Computed values

[Boltzmann equation in PET-MAD, on a structure that the potential relaxed and DFT didn't] germanium dioxide (P4_2/mnm, #136), temperature: 300: relative coherence contribution to the lattice thermal conductivity at 300 K (BTE, machine-learned potential) = 0.69 %, fraction of the scattering of heat-carrying phonons arising from four-phonon (4ph) processes at 300 K in a Boltzmann transport calculation with a machine learning interatomic potential (MLIP) = 2.8 %, phonon mean-free-path at a normalised accumulated thermal conductivity of 0.5 at 300 K (Peierls–Boltzmann equation, ML interatomic potential) = 52.6 nm, lattice thermal conductivity along the a axis at 300 K from the Boltzmann transport equation with a machine learning interatomic potential = 37.07 W/(m K), bb component of the lattice thermal conductivity tensor at 300 K (BTE with MLIP force constants) = 37.07 W/(m K), phonon thermal conductivity along the c axis at 300 K from the BTE with an ML potential = 58.33 W/(m K) [lab value: GeO2 (P42/mnm): thermal conductivity = 52.9 W/(m K) (film, 1100 nm, along c, 300 K, time-domain thermoreflectance)]
[Boltzmann equation in PET-MAD, on a structure that the potential relaxed and DFT didn't] Rb3CuO3 (P2_1/c, #14), temperature: 300: relative coherence contribution to the lattice thermal conductivity at 300 K (BTE, machine-learned potential) = 46.00 %, fraction of the scattering of heat-carrying phonons arising from four-phonon (4ph) processes at 300 K in a Boltzmann transport calculation with a machine learning interatomic potential (MLIP) = 20.0 %, phonon mean-free-path at a normalised accumulated thermal conductivity of 0.5 at 300 K (Peierls–Boltzmann equation, ML interatomic potential) = 3.4 nm, lattice thermal conductivity along the a axis at 300 K from the Boltzmann transport equation with a machine learning interatomic potential = 0.61 W/(m K), bb component of the lattice thermal conductivity tensor at 300 K (BTE with MLIP force constants) = 0.72 W/(m K), phonon thermal conductivity along the c axis at 300 K from the BTE with an ML potential = 0.71 W/(m K)
[Boltzmann equation in PET-MAD, on a structure that the potential relaxed and DFT didn't] Cs2BaSiTe4 (P212121), temperature: 300: relative coherence contribution to the lattice thermal conductivity at 300 K (BTE, machine-learned potential) = 53.31 %, fraction of the scattering of heat-carrying phonons arising from four-phonon (4ph) processes at 300 K in a Boltzmann transport calculation with a machine learning interatomic potential (MLIP) = 9.2 %, phonon mean-free-path at a normalised accumulated thermal conductivity of 0.5 at 300 K (Peierls–Boltzmann equation, ML interatomic potential) = 6.0 nm, lattice thermal conductivity along the a axis at 300 K from the Boltzmann transport equation with a machine learning interatomic potential = 0.22 W/(m K), bb component of the lattice thermal conductivity tensor at 300 K (BTE with MLIP force constants) = 0.23 W/(m K), phonon thermal conductivity along the c axis at 300 K from the BTE with an ML potential = 0.23 W/(m K)
[Boltzmann equation in PET-OMat, on a structure that the potential relaxed and DFT didn't] vanadium(II) fluoride (P2/m, #10), temperature: 300: relative coherence contribution to the lattice thermal conductivity at 300 K (BTE, machine-learned potential) = 4.00 %, fraction of the scattering of heat-carrying phonons arising from four-phonon (4ph) processes at 300 K in a Boltzmann transport calculation with a machine learning interatomic potential (MLIP) = 9.0 %, phonon mean-free-path at a normalised accumulated thermal conductivity of 0.5 at 300 K (Peierls–Boltzmann equation, ML interatomic potential) = 24.4 nm, lattice thermal conductivity along the a axis at 300 K from the Boltzmann transport equation with a machine learning interatomic potential = 6.70 W/(m K), bb component of the lattice thermal conductivity tensor at 300 K (BTE with MLIP force constants) = 21.82 W/(m K), phonon thermal conductivity along the c axis at 300 K from the BTE with an ML potential = 6.96 W/(m K)
[Boltzmann equation in PET-MAD, on a structure that the potential relaxed and DFT didn't] Cs4Mg7In2Sn2Sb12 (P23, #195), temperature: 300: relative coherence contribution to the lattice thermal conductivity at 300 K (BTE, machine-learned potential) = 60.17 %, fraction of the scattering of heat-carrying phonons arising from four-phonon (4ph) processes at 300 K in a Boltzmann transport calculation with a machine learning interatomic potential (MLIP) = 19.4 %, phonon mean-free-path at a normalised accumulated thermal conductivity of 0.5 at 300 K (Peierls–Boltzmann equation, ML interatomic potential) = 2.1 nm, lattice thermal conductivity along the a axis at 300 K from the Boltzmann transport equation with a machine learning interatomic potential = 0.20 W/(m K), bb component of the lattice thermal conductivity tensor at 300 K (BTE with MLIP force constants) = 0.20 W/(m K), phonon thermal conductivity along the c axis at 300 K from the BTE with an ML potential = 0.20 W/(m K)
[Boltzmann equation in PET-MAD, on a structure that the potential relaxed and DFT didn't] Ca5Si2N6 (C2/m), temperature: 300: relative coherence contribution to the lattice thermal conductivity at 300 K (BTE, machine-learned potential) = 32.06 %, fraction of the scattering of heat-carrying phonons arising from four-phonon (4ph) processes at 300 K in a Boltzmann transport calculation with a machine learning interatomic potential (MLIP) = 8.0 %, phonon mean-free-path at a normalised accumulated thermal conductivity of 0.5 at 300 K (Peierls–Boltzmann equation, ML interatomic potential) = 2.6 nm, lattice thermal conductivity along the a axis at 300 K from the Boltzmann transport equation with a machine learning interatomic potential = 2.44 W/(m K), bb component of the lattice thermal conductivity tensor at 300 K (BTE with MLIP force constants) = 1.48 W/(m K), phonon thermal conductivity along the c axis at 300 K from the BTE with an ML potential = 1.98 W/(m K)
[Boltzmann equation in PET-MAD, on a structure that the potential relaxed and DFT didn't] Cs4BeBiAs (P2_1/m, #11), temperature: 300: relative coherence contribution to the lattice thermal conductivity at 300 K (BTE, machine-learned potential) = 27.89 %, fraction of the scattering of heat-carrying phonons arising from four-phonon (4ph) processes at 300 K in a Boltzmann transport calculation with a machine learning interatomic potential (MLIP) = 25.5 %, phonon mean-free-path at a normalised accumulated thermal conductivity of 0.5 at 300 K (Peierls–Boltzmann equation, ML interatomic potential) = 10.5 nm, lattice thermal conductivity along the a axis at 300 K from the Boltzmann transport equation with a machine learning interatomic potential = 0.33 W/(m K), bb component of the lattice thermal conductivity tensor at 300 K (BTE with MLIP force constants) = 0.30 W/(m K), phonon thermal conductivity along the c axis at 300 K from the BTE with an ML potential = 0.33 W/(m K)
[Boltzmann equation in PET-OMat, on a structure that the potential relaxed and DFT didn't] CuRh2ThO6 (Cmmm, #65), temperature: 300: relative coherence contribution to the lattice thermal conductivity at 300 K (BTE, machine-learned potential) = 2.04 %, fraction of the scattering of heat-carrying phonons arising from four-phonon (4ph) processes at 300 K in a Boltzmann transport calculation with a machine learning interatomic potential (MLIP) = 5.6 %, phonon mean-free-path at a normalised accumulated thermal conductivity of 0.5 at 300 K (Peierls–Boltzmann equation, ML interatomic potential) = 57.1 nm, lattice thermal conductivity along the a axis at 300 K from the Boltzmann transport equation with a machine learning interatomic potential = 11.98 W/(m K), bb component of the lattice thermal conductivity tensor at 300 K (BTE with MLIP force constants) = 10.91 W/(m K), phonon thermal conductivity along the c axis at 300 K from the BTE with an ML potential = 14.70 W/(m K)